Simulation summary

GGA-PBE predicts that trigonal MgCdZn2O4 [#156] (uniaxial strain ε = -1% along [11-20]) has a volume of 13.4 Å³ per atom.

GGA-PBE predicts that monoclinic NbAsI [#8] has a volume of 25.8 Å³ per atom.

r²SCAN gives LiAc4HgGe2 [R-3m] a volume of 31.0 Å³ per atom.

MACE-MPA-0 (machine-learned potential) gives orthorhombic TaNbMo2Al12 [#47] (uniaxial strain ε = -3.6% along [100]) a volume of 14.9 Å³ per atom.

GGA-PBE gives orthorhombic Pb4S2SeTe [#65] (uniaxial strain ε = -1% along [010]) a volume of 30.2 Å³ per atom.

GGA-PBEsol gives alpha-molybdenum diboride a volume of 8.6 Å³ per atom. When it is measured, the volume is 8.14 Å³/atom (diffraction).

PET-MAD-S 1.6 (machine-learned potential) predicts that tetragonal Cs2Cu2TiSe4 [#132] ((001) biaxial strain, ε = -3%) has a volume of 26.6 Å³ per atom. As measured, unstrained Cs2Cu2TiSe4 (P42/mcm) has a volume of 27.08 Å³/atom (153 K, diffraction).

r²SCAN predicts that tetragonal Be12Ni [#139] has a volume of 8.2 Å³ per atom.

GGA-PBE gives Hf4CoP [P4/mcc] a volume of 17.9 Å³ per atom.

GGA-PBE predicts that orthorhombic Mg2CdZnO4 [#38] has a volume of 14.0 Å³ per atom.

GGA-PBE predicts that orthorhombic MnCoNi2B2 [#42] has a volume of 8.9 Å³ per atom.

PET-OMAD-S (machine-learned potential) gives orthorhombic HfZrV2Si2Ge2 [#25] a volume of 15.9 Å³ per atom.

GGA-PBE predicts that monoclinic AuGaO3 [#15] has a volume of 12.7 Å³ per atom.

PBE+D3(BJ) predicts that trigonal ordered MoSe0.5Te1.5 [#156] (uniaxial strain ε = +2% along [11-20]) has a volume of 23.3 Å³ per atom.

MACE-MPA-0 (machine-learned potential) predicts that Li3Al2 [R-3m] has a volume of 15.9 Å³ per atom.

LDA predicts that YAlO3 [R-3c] (at 2.5 GPa) has a volume of 9.7 Å³ per atom. In the lab, YAlO3 (P63/mmc) at ambient pressure shows a volume of 12.34 Å³/atom (diffraction).

LDA gives orthorhombic AgSbPCl [#38] (under 1.5 GPa) a volume of 20.2 Å³ per atom.

PET-OMAD-S+D3(BJ) (machine-learned potential) gives hexagonal ordered Si1.5Ge1.5N4 [#174] a volume of 11.2 Å³ per atom.

GGA-PBE gives orthorhombic ordered AlP0.875As0.125 [#25] a volume of 21.2 Å³ per atom.

GGA-PBE predicts that trigonal ScYAl2O6 [#164] (under 5 GPa) has a volume of 11.0 Å³ per atom.

SevenNet-l3i5 (machine-learned potential) gives orthorhombic Ga3Al3P4As2 [#25] a volume of 21.7 Å³ per atom.

GGA-PBE predicts that Sn5S2SeTe2 [I4mm] (at 4.5 GPa) has a volume of 26.8 Å³ per atom.

BLYP gives cubic TiGeO4 [#216] (under 4.5 GPa) a volume of 22.8 Å³ per atom.

GFN1-xTB (tight binding) gives monoclinic Ti3SiSe8 [#12] a volume of 18.9 Å³ per atom.